Calculations on CsCuO2 [Cmcm, orthorhombic] (spin polarization neglected) with DFT-r2SCAN yield an energy of formation of -1.1 eV per atom.
With DFT-PBE, we obtain for Be4CoNi3 [Im-3m, cubic] an energy of formation of -0.5 eV per atom.
Calculations on Al3Ba2KSi3 [P-62m, hexagonal] with DFT-r2SCAN yield an energy of formation of -0.3 eV per atom.
With DFT-r2SCAN, we obtain for α-ThC2 [C2/c] an energy of formation of -0.4 eV per atom. In experiments on it, the formation enthalpy is -117.2 kJ/mol (monoclinic, 298 K).
With r²SCAN+rVV10, we obtain for Cr2Li3MoO6 [C2/m, monoclinic] an energy of formation of -2.3 eV per atom.
With r²SCAN+U+rVV10, we obtain for Cl6Cs2MnPd [P4/mmm, tetragonal] an energy of formation of -1.7 eV per atom.
With r²SCAN+rVV10, we obtain for S8Ta3W [R3m, rhombohedral] an energy of formation of -1.1 eV per atom.
With DFT-PBEsol, we obtain for AuMg3 [Pm-3m, cubic] an energy of formation of -0.3 eV per atom.
With DFT-HSE06, we obtain for Mn2OSe [P-4m2, tetragonal] an energy of formation of -1.4 eV per atom.
Calculations on MnIn2 [P4/mmm] with DFT-r2SCAN yield an energy of formation of -0.1 eV per atom.
Calculations on ThMnSi3 [I4mm] with DFT-PBE yield an energy of formation of -0.5 eV per atom.
Calculations on AlC4Mo4V [P3m1, trigonal] with DFT-r2SCAN yield an energy of formation of -0.2 eV per atom.
With DFT-r2SCAN, we obtain for Ba2FeO6Pt [R-3m, rhombohedral] an energy of formation of -2.0 eV per atom.
Calculations on KBi(SO4)2 [R32] with DFT-HSE06 yield an energy of formation of -1.6 eV per atom.
With r²SCAN+rVV10, we obtain for I6RaSi [C2/c, monoclinic] an energy of formation of -0.9 eV per atom.
Calculations on CuK2O2 [Immm, orthorhombic] with DFT-r2SCAN yield an energy of formation of -1.1 eV per atom.
Calculations on Co5Fe9Gd4 [R-3m, rhombohedral] with DFT-PBE yield an energy of formation of -0.1 eV per atom.
With DFT-PBE, we obtain for Nb3Sb2Ti3 [R32, rhombohedral] an energy of formation of -0.3 eV per atom.
Calculations on Cl6CuTi [P2, monoclinic] with r²SCAN+U+rVV10 yield an energy of formation of -1.3 eV per atom.
With r²SCAN+rVV10, we obtain for MgS4SnSr [Ama2, orthorhombic] an energy of formation of -1.4 eV per atom.
Calculations on CrF6KPd [R3, rhombohedral] with r²SCAN+U yield an energy of formation of -2.5 eV per atom.
With DFT-HSE06, we obtain for BLi3N2 [P42/mnm, tetragonal] an energy of formation of -0.9 eV per atom. Experiment gives it a formation enthalpy of -534.5 kJ/mol (high-temperature oxide melt drop solution calorimetry).
Calculations on alpha-NaVO3 [C2/c] with r²SCAN+rVV10 yield an energy of formation of -2.5 eV per atom. Experiment gives it a formation enthalpy of -1145.8 kJ/mol (298 K).
Calculations on GeCl2 [Pnma] with DFT-r2SCAN yield an energy of formation of -0.9 eV per atom.